Computed values

formula; symmetry; system; method; average volume per atom [Å³/atom]; measured
Fe2Te3; P-31c; -; PET-OMat-S (machine-learned potential); 20.6; -
monoclinic Zn₂SO₄; P2/c; -; GGA-PBE; 14.8; -
hexagonal GaP; P-6m2; -; PET-OMat-S (machine-learned potential); 18.0; GaP (F-43m): volume = 20.24 Å³/atom (diffraction)
tetragonal Sr₂ZrTiO₆; P4mm; -; GGA-PBEsol; 13.1; -
orthorhombic ordered NiGe₀.₅Si₀.₅; Pmn2₁; -; SevenNet-l3i5 (machine-learned potential); 12.9; -
monoclinic HfTi₂C₃; C2/m; -; GGA-PBE; 11.1; -
monoclinic ordered Ge₀.₅₆₂₅Si₀.₄₃₇₅; Pm; biaxially strained by +2.4% in the (100) plane; CHGNet 0.3.0 (machine-learned potential); 22.7; -
InGaCuO4; R3m; -; GGA-PBEsol; 11.6; -
Cd2GeSiO6; R3; +1.6% uniaxial strain along [0001]; PET-OMat-S (machine-learned potential); 11.4; -
hexagonal ordered Si₀.₅Ge₀.₅C; P-6m2; biaxially strained by -0.75% in the (10-10) plane; GFN1-xTB (tight binding); 18.0; -
CuAu-ordered Ga₀.₅Al₀.₅N; -; -; MACE-MPA-0+D3(BJ) (machine-learned potential); 10.9; -
hexagonal ordered NiSe₀.₅Te₀.₅; P-6m2; -; MACE-MPA-0 (machine-learned potential); 17.3; -
tetragonal ZrGeO₄; P-4m2; -; r²SCAN; 10.7; ZrGeO4 (I41/a): volume = 10.41 Å³/atom (diffraction)
tetragonal SrMnSi₂; I4/mmm; -; MACE-MPA-0 (machine-learned potential); 20.8; -
4H-SiC; P6₃mc; relaxed from P63mc polymorph 1; PET-OMat-S (machine-learned potential); 10.5; SiC (R3m): volume = 10.35 Å³/atom (diffraction)
orthorhombic Cu₂GeSe₃; Imm2; -; PET-OMat-S (machine-learned potential); 22.3; Cu2GeSe3 (Cc): volume = 21.48 Å³/atom (293 K, diffraction)
tetragonal CdV₂O₄; I4₁/a; -; PBE+U; 12.4; CdV2O4 (Fd-3m): volume = 11.74 Å³/atom (diffraction)
tetragonal In₃PSb₂; I4/mmm; under uniaxial strain of +1.6% in the [100] direction; GGA-PBE; 26.7; -
CoNi3B2; Fmm2; -1.5% uniaxial strain along [001]; GGA-PBE; 8.7; -
Ge2PbC3; P3m1; -2.25% uniaxial strain along [0001]; GGA-PBEsol; 14.1; -
orthorhombic CoPd; Cmmm; under uniaxial strain of +1% in the [001] direction; EAM (force field); 13.2; -
rock-salt CdTe; Fm-3m; -; GGA-PBE; 28.8; CdTe (F-43m): volume = 34.01 Å³/atom (diffraction)
Al5P3As2; R3m; +1% uniaxial strain along [0001]; GGA-PBE; 22.0; -
tetragonal PbTiO₃; -; under uniaxial strain of -1% in the [001] direction; PET-MAD-S 1.6 (machine-learned potential); 13.0; unstrained PbTiO3 (P4mm): volume = 12.68 Å³/atom (298 K, diffraction)
double perovskite Ba2FeMoO6; Fm-3m; -; PET-OMat-S (machine-learned potential); 13.9; volume = 13.13 Å³/atom (diffraction)
tetragonal TaVSe₅; I4mm; 2 GPa; GGA-PBEsol; 34.6; -
trigonal PbGeBr₆; P312; -; PBE+D3(BJ); 34.7; -
trigonal GeBiGa₃Te₇; P3m1; biaxially strained by +1.5% in the (0001) plane; rVV10; 30.2; -
tetragonal InBSb₂; P-4m2; under uniaxial strain of +3% in the [001] direction; r²SCAN; 26.3; -
rhombohedral In₃GaSbAs₃; R3m; biaxially strained by -0.5% in the (0001) plane; MACE-MPA-0 (machine-learned potential); 29.5; -
Ta2VN3; P-6; -0.75% biaxial strain in the (0001) plane; GGA-PBE; 10.7; -
monoclinic GeZr₂O₆; C2; under uniaxial strain of +1% in the [001] direction; GGA-PBE; 21.6; -